Simulation summary

## Zn2As2O7 (zinc pyroarsenate) (C2/m)
DFT (PBE) results
mean distance between the zinc site and the 6 closest atoms: 2.161 Å

## alpha-elemental iron
DFT (PBE) results
compression modulus: 187 GPa
lab value: bulk modulus = 170 GPa (293 K)

## Ni4CdGe (P-6m2)
LAK results
density of electronic states g(E) within roughly 0.2 eV on either side of the Fermi level: 0.641 states/eV per atom

## GaAl2As3 (Cm), Cm order with 39% unlike pairs
DFT (r2SCAN) results
hole effective mass (harmonic mean over directions): 0.223 m_e

## WSSe (R3m), -0.75% biaxial strain in the (0001) plane
PBE+D3(BJ) results
volume per atom: 18.3 Å3/atom

## InSbSe3 (R3m), +1.5% biaxial strain in the (0001) plane
r2SCAN+D3(BJ) results
hole effective mass (harmonic mean over directions): 0.519 m_e
total energy per atom referenced to zero strain: 3.737 meV atom⁻¹
⟨σ_∥⟩ (tension positive): 1.496 GPa

## Si2GeSn (P-4m2), +1.5% biaxial strain in the (001) plane
DFT (LDA) results
volume per atom: 24.2 Å3/atom

## MgLiRbF4 (P4/mmm), at 8 GPa
DFT (PBEsol) results
lattice parameter a: 3.761 Å
lattice constant c: 6.338 Å
volumetric mass density: 3.570 g cm⁻³
⟨d_NN⟩: 2.036 Å
shortest Li–neighbor distance in the first coordination shell: 1.880 Å
maximum distance from Li to its first-shell neighbors: 1.880 Å

## high tridymite (silicon(IV) oxide), -0.8% biaxial strain in the (10-10) plane
BKS (force field) results
volume per atom: 16.8 Å3/atom
lab value: unstrained SiO2 (P63/mmc): volume = 15.23 Å³/atom (diffraction)

## InN (indium mononitride), -3% biaxial strain in the (10-10) plane
PET-OMat-S (machine-learned potential) results
volume per atom: 15.5 Å3/atom
lab value: unstrained InN (P63mc): volume = 15.39 Å³/atom (diffraction)

## cubic SrRuO3 (Pm-3m)
DFT (r2SCAN) results
magnetic moment per atom: 0.43 Bohr magnetons per atom
lab value: SrRuO3 (orthorhombic perovskite, Pnma): saturation moment per atom = 0.32 μB (single crystal, magnetization)

## SnSiO4 (C222_1), -1% biaxial strain in the (001) plane
DFT (PBEsol) results
lattice parameter a: 7.119 Å
unit-cell parameter b: 7.141 Å
lattice constant c: 7.495 Å
volumetric mass density: 3.674 g cm⁻³
⟨d_NN⟩: 1.694 Å
shortest O–neighbor distance in the first coordination shell: 1.644 Å

## 2H-carborundum, -1% uniaxial strain along [11-20]
DFT (PBEsol) results
total energy per atom referenced to zero strain: 1.582 meV atom⁻¹
uniaxial normal stress (compression negative): -4.874 GPa

## HgMoTa2 (Fm-3m), at 12 GPa
DFT (r2SCAN) results
volume per atom: 16.9 Å3/atom

## AgLi3 (Fm-3m)
PBE+SOC results
density of electronic states g(E) within roughly 0.2 eV on either side of the Fermi level: 0.368 states/eV per atom
average v_F: 7.497 10⁵ m/s

## TaSbSe5 (Cmmm), at 20 GPa
DFT (LDA) results
density of electronic states g(E) within roughly 0.4 eV on either side of the Fermi level: 0.643 states/eV per atom